Computed values

1. RuSi2 (space group No. 64): HSE06 calculated energy gap 1.12 eV
2. MoSeTe (space group No. 164): HSE06 calculated energy gap 0.93 eV
3. As2CaCd2 (space group No. 164): HSE06 calculated energy gap 1.02 eV
4. chalcopyrite cadmium germanium arsenide: G0W0 with spin-orbit coupling calculated energy gap 0.37 eV; vs observed: band gap 0.53 eV (0 K)
5. spinel magnesium thiochromite: HSE06 calculated energy gap 2.41 eV
6. SSe4Zn5 (space group No. 160): HSE06+D3 calculated energy gap 2.55 eV; vs observed: ZnS0.2Se0.8 (P63mc): band gap 2.84 eV (nanostructure, UV-vis absorption edge)
7. strontianite (strontium carbonate): HSE06 calculated energy gap 6.44 eV
8. Y2RhGa3 (space group Cm): r2SCAN calculated energy gap 0.00 eV
9. orthorhombic CoMnSi: r2SCAN calculated energy gap 0.00 eV
10. Tb2Se3 (space group Pnma): HSE06+D3 (remark: 4f levels left out) calculated energy gap 0.77 eV
11. F2Mg5O8Si2 (space group No. 14): r2SCAN+rVV10 calculated energy gap 5.96 eV
12. AlGeSe (space group No. 166): HSE06 calculated energy gap 1.34 eV
13. La2NaO6Os (space group No. 14): HSE06 calculated energy gap 2.61 eV
14. Mo2Se3Te (space group No. 156): HSE06 calculated energy gap 1.09 eV; vs observed: Mo2Se3Te (alloy, P63/mmc): optical gap 1.42 eV (1 layer, photoluminescence peak)
15. Cs2Ta3Br9 (space group C2/m): GW (G0W0@HSE06) calculated energy gap 2.88 eV
16. As4Si3 (space group No. 215): HSE06 calculated energy gap 0.93 eV